Formula, Space group, Case, Theory, Remark, Highest-frequency Γ mode without LO–TO splitting [cm^-1], experiment
Ag2 As1 Ba2 P1, P-6m2, -, PET-MAD-S 1.6 (machine-learned potential), without LO-TO splitting, 190, -
Mg2OS, Pmmn, at 4 GPa, PBEsol, without LO-TO splitting, 634, -
barium silicide BaSi, Cmcm, -, r2SCAN, without LO-TO splitting, 329, -
GeSi3, P-6m2, on the lattice of SnSi3, PET-MAD-S 1.6 (machine-learned potential), without LO-TO splitting, 441, "Si0.75Ge0.25 (diamond-type random alloy, Fd-3m): highest zone-centre phonon = 502 cm⁻¹ (film, 300 K, Raman scattering)"
Co-Pd-Ni compound CoPd2Ni, P4/mmm, -, EAM (force field), without LO-TO splitting, 257, -
hcp Pd, P63/mmc, -, PBEsol, without LO-TO splitting, 227, -
PdAuIn4, P4/mmm, -, HSE06, without LO-TO splitting, 160, -
TaPd2Ni, P4/mmm, "-3.6% biaxial strain in the (001) plane, other dimensions held", EAM (force field), doubtful: it relaxed to a cell whose proportions differ from the given one's by over 8%; without LO-TO splitting, 278, -
BeCdHg2Te4, P-42m, -, r2SCAN, without LO-TO splitting, 387, -
V-W compound VW2, I4/mmm, shear strain of +4.5% between the [001] and [110] directions, r2SCAN, without LO-TO splitting, 316, -
Cd4SSe2Te, P-4m2, at 6 GPa, PET-OMAD-S (machine-learned potential), without LO-TO splitting, 302, -
ScAlSe2O6F2, Pm, -, PBEsol, without LO-TO splitting, 884, -
gold oxide AuO, I41/a, -, r2SCAN, without LO-TO splitting, 636, -
Ca1 Ge1 P1 Ru2, I4mm, -, PET-OMat-S (machine-learned potential), without LO-TO splitting, 363, -
radium magnesium fluoride Ra2MgF6, I4/mmm, -, PBEsol, without LO-TO splitting, 535, -
BCT-ZnO, -, -, r2SCAN, without LO-TO splitting, 589, "ZnO (P63mc): highest zone-centre phonon = 551.7 cm⁻¹ (single crystal, 10 K, inelastic neutron scattering)"
KLi2F3, Immm, -, HSE06, without LO-TO splitting, 472, -
cerium iron germanide CeFeGe3, I4mm, "ε_[001] = +2%, uniaxial", r2SCAN, without LO-TO splitting, 318, -
cesium sodium aluminum fluoride Cs2NaAlF6, Fm-3m, -, B3LYP, without LO-TO splitting, 508, -
ZrSi2-type HfSi2, -, -, r2SCAN, without LO-TO splitting, 456, -
zirconium platinum sulfide Zr2PtS6, P-3m1, "ε_[1-100] = +2%, uniaxial", r²SCAN+D3(BJ), without LO-TO splitting, 357, -
gold calcium antimonide Au4CaSb2, R-3m, -, PET-OMAD-S (machine-learned potential), without LO-TO splitting, 174, -
Ba3 Cl2 I1 P3 Sr3, Cm, -, HSE12, without LO-TO splitting, 250, -
Nb-Ni compound Nb4Ni, Fmmm, -, PBEsol, without LO-TO splitting, 248, -
K2SrO2, P-3m1, -, PBEsol, without LO-TO splitting, 366, -
Hg1 S2 Se2 Zn3, Pm, -, HSE06, without LO-TO splitting, 315, -
magnesium mercury zinc sulfide Mg3Hg2ZnS6, P3m1, with the lattice vectors of Cd3Hg2ZnS6, r2SCAN, without LO-TO splitting, 376, -
TaTiN2, P31m, -, PBEsol, without LO-TO splitting, 709, -
Ta-Ni-Ga compound TaNiGa, F-43m, -, r2SCAN, without LO-TO splitting, 274, -
CdRh2Al, Fm-3m, -, HISS, without LO-TO splitting, 253, -
Sc2Al3N5, Imm2, -, MACE-MPA-0 (machine-learned potential), without LO-TO splitting, 718, -
ordered Ge0.375Si0.625, R3m, "+1.6% uniaxial deformation along [0001], cell otherwise fixed", PBEsol, without LO-TO splitting, 480, -